At the SOGGA11-X level, Sr2SnSb2 [Cmc2_1, #36] shows a calculated band gap of 1.6 eV.
According to r2SCAN, the (100) surface of BaPt4Si4 [I4/m] (12.7 Å film) has a calculated band gap of 0.0 eV.
At the HSE12s level, the (001) face of NbRh8 [I4/mmm, #139] (film 7.6 angstroms in thickness) shows a calculated band gap of 0.0 eV.
At the HSE06 level, ordered In0.25Al0.25Ga0.5P0.5Sb0.5 [P1, #1] shows a calculated band gap of 1.7 eV.
According to r2SCAN, the (10-10) face of HfCu2Al [P6_3/mmc, #194] (film 7.2 angstroms in thickness) has a calculated band gap of 0.0 eV.
At the PBEsol level, the (001) face of Zr6N2O [Pnnm, #58] (film 9.7 angstroms in thickness) shows a calculated band gap of 0.0 eV.
At the HSE06 level, ordered Mg0.5Zn0.5S [Cm, #8] shows a calculated band gap of 3.9 eV.
According to HSE06, CuInSeS [P1, #1] has a calculated band gap of 0.4 eV. As measured, CuInSeS (alloy, I-42d) has a band gap of 1.2 eV.